{"formula": "Fe2S2Se", "case": "nanosheet", "xc": "DFT-PBE", "remark": "not the ground state; doubtful", "net moment [μB per atom]": 0.38}
{"formula": "A15 Ta3Si", "sg": "Pm-3n", "xc": "SevenNet-l3i5 (machine-learned potential)", "bulk modulus [GPa]": 207}
{"formula": "ordered WS0.75Se1.25", "sg": "P3m1, no. 156", "case": "(0001) biaxial strain, ε = -2%", "xc": "DFT (LDA)", "hole mass (harmonic mean over directions) [m_e]": 1.089}
{"formula": "scandium lutetium aluminum oxide (ScLuAl2O6)", "sg": "I-42m, no. 121", "xc": "DFT-PBE", "hole mass (harmonic mean over directions) [m_e]": 1.115}
{"formula": "cesium barium bromide (Cs4BaBr6)", "sg": "R-3c, no. 167", "case": "uniaxially strained by +3.6% along [11-20], zero transverse strain", "xc": "DFT-PBEsol", "energy relative to the unstrained cell [meV/atom]": 3.551, "uniaxial stress, positive in tension [GPa]": 0.724}
{"formula": "CoTi intermetallic", "sg": "Pm-3m, no. 221", "case": "lattice parameters set to CoAl values", "xc": "DFT-PBEsol", "remark": "doubtful", "largest spin moment on one atom [μB]": 0.284}
{"formula": "ruthenium diphosphide", "sg": "Pnnm, no. 58", "case": "lattice parameters set to FeP2 values", "xc": "DFT-r2SCAN", "hole mass (harmonic mean over directions) [m_e]": 0.255, "shear modulus (Hill average) [GPa]": 193.9, "Young's modulus (Hill average) [GPa]": 496.0, "Poisson's ratio (Hill average)": 0.279, "longitudinal speed of sound in a polycrystal [km/s]": 9.377}
{"formula": "AlFe2B2 MAB phase", "xc": "WC", "density of states within about 0.2 eV of the Fermi level [states/eV per atom]": 0.434, "spin polarisation near the Fermi level [%]": -8.15, "largest spin moment on one atom [μB]": 1.283, "observed": "ordered moment 1.4 μB (orthorhombic AlFe2B2 type, for Fe, neutron powder diffraction)"}
{"formula": "Ge2Si", "sg": "I-4m2, no. 119", "xc": "GW (G0W0@PBE)", "theoretical band gap [eV]": 0.93}
{"formula": "BaIr2Bi2 intermetallic", "sg": "I4/mmm, no. 139", "xc": "DFT-PBEsol", "volume [Å³ per atom]": 25.5}
{"formula": "ordered In0.5Ga0.5N", "sg": "P3m1, no. 156", "xc": "PW91", "volume [Å³ per atom]": 13.8}
{"formula": "lead zinc sulfide (Pb6ZnS7)", "sg": "R-3m, no. 166", "xc": "DFT-PBEsol", "volume [Å³ per atom]": 24.1}
{"formula": "NaCl-type lutetium monobismuthide", "xc": "DFT-PBEsol", "density [g/cm³]": 11.05, "mean distance to the nearest neighbour [Å]": 3.067, "lattice constant a [Å]": 6.134, "mean distance from the Lu site to its 6 nearest neighbours [Å]": 3.067, "observed": "a = 6.14 Å (polycrystal, X-ray diffraction)"}
{"formula": "L12 Au3Cu", "xc": "DFT-PBEsol", "remark": "without LO-TO splitting", "top optical phonon [cm⁻¹]": 167}
{"formula": "hafnium zirconium niobium oxide (HfZr2NbO8)", "sg": "C222, no. 21", "xc": "SevenNet-0 (machine-learned potential)", "energy of formation [eV per atom]": -3.16}
{"formula": "hexagonal NiMnGe", "case": "uniaxially strained by +3% along [1-100], zero transverse strain", "xc": "DFT-PBE", "net moment [μB per atom]": 1.04}
{"formula": "MgGeSi2P4", "sg": "I-4, no. 82", "xc": "PET-OMat-S (machine-learned potential)", "remark": "without LO-TO splitting", "top optical phonon [cm⁻¹]": 463}
{"formula": "Cd3Se2Te", "sg": "Cmc21, no. 36", "case": "ε_[100] = -1.2%, uniaxial", "xc": "DFT-r2SCAN", "lowest optical phonon at the zone centre (negative if imaginary) [cm⁻¹]": 31.42}
{"formula": "AlIn2P2Sb", "sg": "Imm2, no. 44", "case": "(001) biaxial strain, ε = -3%", "xc": "PBE0", "theoretical band gap [eV]": 1.76}
{"formula": "Bi2Se2Te", "case": "sheet, -0.8% biaxial strain in its plane", "xc": "DFT-r2SCAN", "electron affinity [eV]": 4.46}
{"formula": "Al2ZnCSi", "sg": "P3m1, no. 156", "case": "at a pressure of 3 GPa", "xc": "DFT (LDA)", "volume [Å³ per atom]": 15.3}
{"formula": "tantalum niobium nitride (Ta2NbN3)", "sg": "P-6, no. 174", "case": "(10-10) biaxial strain, ε = +0.5%", "xc": "DFT-PBEsol", "volume [Å³ per atom]": 11.3}
{"formula": "Sn2GeSeTe2", "sg": "P-3m1, no. 164", "xc": "PET-OMat-S (machine-learned potential)", "elastic constant C44 [GPa]": 40.85, "Poisson's ratio (Hill average)": 0.266, "longitudinal speed of sound in a polycrystal [km/s]": 3.479, "transverse speed of sound in a polycrystal [km/s]": 1.964, "elastic Debye temperature [K]": 211.3}
{"formula": "silver vanadium oxide (Ag7VO6)", "sg": "R3, no. 146", "xc": "PBE+U", "largest spin moment on one atom [μB]": 0.000}